DFT results

1. TeO$_2$ (tellurium(IV) oxide) (C2/c, no. 15): r²SCAN+rVV10 shear modulus 25.5 GPa, Young's modulus (Y) 62.2 GPa, Poisson's ratio 0.22, D$_{calc}$ 5.77 g cm⁻³, B 29.2 GPa, universal elastic anisotropy (A$_U$) 2.8; vs experimental value: TeO2 (P41212): Young's modulus 45 GPa; TeO2 (P43212): bulk modulus 48.7 GPa (single crystal, resonant ultrasound down to 10 K); TeO2 (tetragonal 422, P41212): density 5990 kg/m³, or 5.99 g/cm³; TeO2 (tetragonal, P41212): shear modulus 18.99 GPa (298 K, Hill average from single-crystal constants, ultrasonic pulse), Poisson's ratio 0.314 (298 K, Hill average from single-crystal constants, ultrasonic pulse)